V2Ru3Ir3 (R-3m), +3.6% shear strain between [0001] and [11-20]
functional: DFT-PBEsol
density of states within about 0.2 eV of the Fermi level: 0.769 states/eV per atom
energy relative to the unstrained cell: 9.010 meV/atom
shear stress: 5.937 GPa

YO2 (P4_2/mnm)
functional: DFT-r2SCAN
density of states within about 0.2 eV of the Fermi level: 1.773 states/eV per atom

VNiGe (P-6m2)
functional: DFT-r2SCAN
density of states within about 0.2 eV of the Fermi level: 0.999 states/eV per atom
mean Fermi velocity: 1.907 10⁵ m/s

BaLaMn2S5 (P4/mmm), -0.75% biaxial strain in the (001) plane
functional: vdW-DF-cx
density of states within about 0.2 eV of the Fermi level: 0.397 states/eV per atom
spin polarisation near the Fermi level: -11.44 %
largest spin moment on one atom: 3.742 μB

δ1-MoN
functional: DFT-PBEsol
density of states within about 0.2 eV of the Fermi level: 0.532 states/eV per atom
mean Fermi velocity: 6.422 10⁵ m/s
shear modulus (Hill average): 186.3 GPa
Young's modulus (Hill average): 480.1 GPa
elastic constant C11: 651.0 GPa
elastic constant C12: 192.5 GPa
experiment: MoN (P63mc): shear modulus = 190 GPa (ultrasonic sound velocities)

BaSb (P63/mmc)
functional: vdW-DF-cx
density of states within about 0.2 eV of the Fermi level: 1.204 states/eV per atom
mean Fermi velocity: 3.204 10⁵ m/s
energy relative to the P-62m structure: 289.0 meV/atom

Pd2TeSe6 (P-31m)
functional: AM05
remark: doubtful
density of states within about 0.2 eV of the Fermi level: 0.418 states/eV per atom

ordered TaW0.8Mo0.2 (P4/mmm), -3% uniaxial strain along [110]
functional: DFT-HSE06
density of states within about 0.2 eV of the Fermi level: 0.558 states/eV per atom
uniaxial stress, positive in tension: -6.590 GPa

Cr3Si-type V3Pt
functional: MS1
density of states within about 0.2 eV of the Fermi level: 1.302 states/eV per atom

PdNi5 (P-62m)
functional: PBEsol+SOC
density of states within about 0.2 eV of the Fermi level: 1.959 states/eV per atom
largest spin moment on one atom: 0.676 μB
largest orbital moment on one atom, in size: 0.055 μB

AgCO3 (R-3c), +3% biaxial strain in the (0001) plane
functional: DFT (LDA)
density of states within about 0.2 eV of the Fermi level: 0.482 states/eV per atom

Au3InSn2 (P4mm), on the lattice of Co3InSn2
functional: r2SCAN+rVV10
density of states within about 0.2 eV of the Fermi level: 0.280 states/eV per atom